DFT results

Compound	Symmetry	System	measured	Functional	Remark	Result
FeKF$_{4}$	Pmm2	-	-	HSE06 hybrid DFT	-	calculated lowest direct bandgap 3.13 eV; ρ 3.01 g/cc
Li$_{8}$O$_{7}$B$_{2}$	C2/c	-	-	r2SCAN meta-GGA	-	V/N 8.4 Å3/atom
SnAlHo	Cmcm	-	-	r2SCAN meta-GGA	4f moments left out	magnetic moment per atom 0.00 Bohr magnetons per atom
ZnHgZr	P6$_{3}$/mmc	-	-	DFT (PBEsol)	-	formation energy per atom -0.28 eV/atom
Rh2CuSi	Pnma	-	-	r2SCAN meta-GGA	the magnetic order is undecided	magnetic moment per atom 0.07 Bohr magnetons per atom
YH	P$\bar{3}$m1	-	-	DFT (PBE)	-	formation energy per atom -0.48 eV/atom
Cs$_{2}$Te	Pbcm	-	Cs2Te (Pnma): density 4.3 g/cm³ (pycnometric)	r2SCAN meta-GGA	-	ρ 3.77 g/cc; energy relative to competing phases 37 meV atom⁻¹; crystal binding energy relative to isolated atoms 2.42 eV/atom
Bi$_{2}$TaBa$_{3}$As$_{3}$	P6$_{3}$/mcm	-	-	r2SCAN meta-GGA	-	V/N 33.1 Å3/atom
Mg2NbN3	C2/c	-	-	DFT (PBE)	-	V/N 10.5 Å3/atom
CuB4S2	F23	-	-	r2SCANh	-	V/N 13.1 Å3/atom
Cs$_{2}$CeP$_{2}$O$_{8}$	P$\bar{3}$m1	-	-	r2SCAN meta-GGA	-	formation energy per atom -2.78 eV/atom
O3-type CoNaO$_{2}$	-	no spin	-	r2SCAN meta-GGA	-	formation energy per atom -1.58 eV/atom
Co4Zn	P41212	-	-	r2SCAN meta-GGA	-	ρ 8.76 g/cc; energy relative to competing phases 75 meV atom⁻¹; crystal binding energy relative to isolated atoms 4.03 eV/atom; DOS(E$_{F}$) 0.61 per eV per atom
CrFe$_{3}$O$_{6}$	R32	-	-	HSE06 hybrid DFT	-	calculated lowest direct bandgap 3.36 eV; ρ 5.27 g/cc; energy relative to competing phases 12 meV atom⁻¹
MnAlBO4	Pnma	-	-	r2SCAN+U	-	bulk modulus B$_{0}$ 177 GPa
Cu$_{5}$FeBaAs$_{2}$	P4/mmm	-	-	r2SCAN+rVV10	-	ρ 7.18 g/cc; energy relative to competing phases 36 meV atom⁻¹; crystal binding energy relative to isolated atoms 4.09 eV/atom; DOS(E$_{F}$) 0.22 per eV per atom
YKS$_{2}$	R$\bar{3}$m	-	volume 25.54 Å³/atom (293 K, diffraction)	r2SCAN meta-GGA	-	V/N 25.9 Å3/atom
Li$_{2}$C$_{12}$ICl	P3	-	-	r2SCAN+rVV10	-	V/N 13.3 Å3/atom
Pm3Ta2N6	I4/mmm	-	-	r2SCAN meta-GGA	4f moments left out	magnetic moment per atom 0.00 Bohr magnetons per atom
CeTlCs$_{2}$I$_{6}$	Fm$\bar{3}$m	-	-	r2SCAN+U	-	formation energy per atom -1.55 eV/atom
α-BiBr	C2/m	-	band gap 0.22 eV (infrared absorption at room temperature)	HSE06 hybrid DFT	-	calculated lowest direct bandgap 1.07 eV
IrLaTe	Pnma	-	-	r2SCAN meta-GGA	-	V/N 24.8 Å3/atom
chalcopyrite CaGeN$_{2}$	-	-	-	r2SCANh	-	calculated lowest direct bandgap 4.09 eV; ρ 4.47 g/cc
RuKSe$_{2}$	C2/c	-	-	r2SCAN meta-GGA	-	V/N 27.3 Å3/atom
BaSrTi2N4	#99	-	-	r2SCAN meta-GGA	-	ρ 5.12 g/cc; energy relative to competing phases 14 meV atom⁻¹; crystal binding energy relative to isolated atoms 5.60 eV/atom
CoZrCaSi	Pmc2$_{1}$	-	-	r2SCAN meta-GGA	-	formation energy per atom -0.44 eV/atom
Na4CoO3	Cc	-	-	r2SCAN meta-GGA	-	ρ 2.87 g/cc; energy relative to competing phases -1 meV atom⁻¹; crystal binding energy relative to isolated atoms 3.58 eV/atom
Ag2Ta4O11	R32	-	-	r2SCAN meta-GGA	-	formation energy per atom -2.57 eV/atom
Na2PbI4	I4/mmm	-	-	an optimally tuned hybrid (PBE-based)	-	tuned short-range Hartree–Fock exchange fraction 43.7 %; quadratic spread of the Wannier function used to tune the functional 2.35 Å²
Li3AlHfO5	Cm	-	-	r2SCAN meta-GGA	-	formation energy per atom -2.92 eV/atom
2H-TaSe2	P63/mmc	-	-	optB86b-vdW	-	magnetic moment per atom 0.00 Bohr magnetons per atom
LiBa2AgAs2	P-6m2	-	-	DD-RSH-CAM with spin-orbit coupling	-	calculated difference between the lowest direct and fundamental band gaps (E$_{dir}$ − E$_{g}$) in DD-RSH-CAM 0.16 eV